Computed values

formula, symmetry, system, theory, result, measured
tetragonal BeO8PdW2, P42/m, -, HSE06, computed smallest direct gap 3.66 eV; bandgap calculated with spin–orbit coupling (SOC) 3.64 eV, -
orthorhombic Fe2NiO4, Imma, -, r²SCAN, modulus of rigidity (G) 71 GPa; E-modulus 189 GPa, "Fe2NiO4 (Fd-3m): Young's modulus = 180 GPa; Fe2NiO4 (trevorite, Fd-3m): shear modulus = 71.3 GPa (ultrasonic)"
monoclinic Fe9O14, P21/c, -, r²SCAN+U, volume 10.1 Å³ per atom, -
rhombohedral O18Ru3Te3Y, R32, -, r²SCAN, ρ 5.21 g cm⁻³; energy relative to the most stable decomposition products 78 meV atom⁻¹; crystal binding energy relative to isolated atoms 4.47 eV atom⁻¹, -
orthorhombic GaLiO2, Cmc21, NSP calculation, r²SCAN+U, volume 9.0 Å³ per atom, GaLiO2 (Pna21): volume = 10.75 Å³/atom (diffraction)
hexagonal CoLaPt4, P6/mmm, "double counting: fixed, kelvin: 600", PBEsol+DMFT at 600 K with a fixed double counting, "percentage of magnetic-ion-derived states at the poorer edge of the DMFT gap Eg, reported as 0 if Eg is zero or set by a wide band 0.00 %", -
Sc4ZrN2, C2/m, -, r²SCAN, maximum local moment m_max 0.35 Bohr magnetons; μ0M 0.00 T; Fermi-level spin polarization magnitude 0.00 %; FM stabilisation energy against the most favourable competing order -5 meV per magnetic atom, -
orthorhombic MnTe3Y, Pnma, -, r²SCAN+rVV10, maximum local moment m_max 4.07 Bohr magnetons; μ0M 0.34 T; Fermi-level spin polarization magnitude 78 %; FM stabilisation energy against the most favourable competing order 20 meV per magnetic atom, -
orthorhombic ordered GeSe0.8S0.2, Pnma, -, r²SCAN+rVV10, formation energy per atom -0.22 eV atom⁻¹, -
monoclinic F4FeNbO2, P21/c, -, r²SCAN+U+rVV10, volume 13.2 Å³ per atom, -
monoclinic CrGa3N3V5(20-1) surface, C2/m, -, r²SCAN, surface energy per unit area 1.78 J m-2, -
tetragonal Co3O4Zn, I-42m, -, r²SCAN+U, bulk modulus K 146 GPa, -